{"formula": "BaI2", "sg": "Pnma", "xc": "PBEsol+D3", "volume [Å³/atom]": 40, "lab value": "volume = 42.18 Å³/atom (diffraction)"}
{"formula": "Hf2N2S", "sg": "P63/mmc", "case": "-3% biaxial strain in the (0001) plane", "xc": "PBEsol", "volume [Å³/atom]": 13}